DFT results

Within PET-OMat-S (machine-learned potential), Ti3CrRu4 (space group P4/mmm) is found to have a volume of 14 Å³/atom.

orthorhombic Pb6Te3SeS2 (space group Pmmm, #47) was studied in GAM, where its volume equals 34 Å³/atom.

Chevrel-phase Mo6SrS8 was studied in PBEsol, where its volume equals 18 Å³/atom. In the lab, it shows a volume of 18.81 Å³/atom (diffraction).

Within r²SCAN, In3AlGaPAs4 (space group C2) is found to have a volume of 26 Å³/atom.

Within r²SCAN, tetragonal InAg5Sr (space group I-4m2, #119) is found to have a volume of 21 Å³/atom.

orthorhombic Al3NiRh2Zr2Hf (space group Amm2, #38) was studied in r2SCAN+rVV10, where its volume equals 16 Å³/atom.

Within r²SCAN, orthorhombic CdZn3SSe2Te (space group Ima2, #46) is found to have a volume of 25 Å³/atom.

orthorhombic Au4RbCs3O4 (space group Imm2, #44) was studied in MACE-MPA-0 (machine-learned potential), where its volume equals 28 Å³/atom.

rhombohedral Co3Ti (space group R-3m, #166) was studied in r²SCAN (remark: doubtful), where its volume equals 12 Å³/atom. Measurements on Co3Ti (Pm-3m) find a volume of 11.38 Å³/atom (diffraction).

UPb2 (space group Cmmm) was studied in PBEsol, where its volume equals 26 Å³/atom.

CoCu3Al (space group I4mm) was studied in PBEsol, where its volume equals 12 Å³/atom.

Within PBEsol, BaCu2Ge (space group C2/m) is found to have a volume of 21 Å³/atom.

orthorhombic AgPtY (space group Cmcm, #63) was studied in PBEsol, where its volume equals 20 Å³/atom.

orthorhombic V2Hf2SiGe (space group Cmcm, #63) was studied in PBEsol (remark: doubtful: it relaxed to a cell whose proportions differ from the given one's by over 8%), where its volume equals 16 Å³/atom.

Within r²SCAN, monoclinic In3Mg8 (space group C2/m, #12) is found to have a volume of 22 Å³/atom.

Cs2Tl3I4Br (space group C2/m) was studied in PBEsol, where its volume equals 46 Å³/atom.